Simulation summary

Ba3In4O9 (R3) by r2SCAN0 => computed smallest direct gap 4.225 eV
CuHg2GaS4 (I-42m) by r2SCAN0+SOC => computed smallest direct gap 2.034 eV
monoclinic As2 Ba1 Ge1 O8 (C2/m) by vdW-DF-cx => computed smallest direct gap 2.831 eV
monoclinic Cd1 Na1 Te2 Tl1 (C2/m) by HLE16 => computed smallest direct gap 1.839 eV
rhombohedral Ca1 Ga2 O7 Sb2 (R32) by evGW0@r2SCAN => computed smallest direct gap 5.444 eV
rocksalt strontium telluride by r2SCANh => computed smallest direct gap 3.416 eV; vs measured: smallest direct gap 3.6 eV (optical spectroscopy)
trigonal mercury selenide (P3_221), -0.75% strain applied along the [1-100] axis by DFT (LDA) => computed smallest direct gap 0.549 eV; vs measured: unstrained HgSe (F-43m): band gap 0.0 eV (zero-gap material)
orthorhombic B1 Ga2 P3 (Imm2) by hybrid DFT (HSE06) => computed smallest direct gap 1.923 eV, hole eff. mass (directional harmonic avg.) 0.256 m0